Formula	Symmetry	System	experimental value	Method	Remark	Highest Γ-point phonon frequency [cm^-1]
rutile titanium dioxide	-	-	highest zone-centre phonon 826 cm⁻¹ (rutile, B2g, highest Raman-active mode)	PBEsol	without LO-TO splitting	794
zinc-blende silicon carbide	-	+3% biaxial strain in the (111) plane	unstrained SiC (3C (zinc blende), F-43m): highest zone-centre phonon 797.5 cm⁻¹ (292 K, FTIR reflectance)	PBEsol	without LO-TO splitting	774
HfZrF8	No. 21	-	-	PET-MAD-S 1.6+D3(BJ) (machine-learned potential)	without LO-TO splitting	570
HfSnS2Se2	No. 156	-	-	optB88-vdW	without LO-TO splitting	314
2H-copper gallium oxide	No. 194	-1% biaxial strain in the (0001) plane	unstrained CuGaO2 (rhombohedral delafossite, R-3m): highest zone-centre phonon 729 cm⁻¹ (Raman spectroscopy)	r2SCAN	without LO-TO splitting	772
3C-aluminum nitride	-	at 3 GPa	AlN (F-43m): highest zone-centre phonon 646 cm⁻¹ (film, infrared spectroscopic ellipsometry)	r2SCAN	without LO-TO splitting	676
B2 nickel monoaluminide	-	+0.5% biaxial strain in the (001) plane	-	PBE	without LO-TO splitting	289
AlH2F	No. 123	on the lattice of GaH2F	-	PBEsol	without LO-TO splitting	1884
Li2ZnCdP2	No. 115	-1% uniaxial strain along [100]	-	PBE	without LO-TO splitting	366
Ag4CuInSn2	No. 6	-	-	PET-OMat-S (machine-learned potential)	without LO-TO splitting	149
ZrHfN2	No. 123	-	-	MACE-MPA-0 (machine-learned potential)	without LO-TO splitting	455
MgZnO2	P4/mmm	-2.4% uniaxial strain along [110]	-	PBE	without LO-TO splitting	472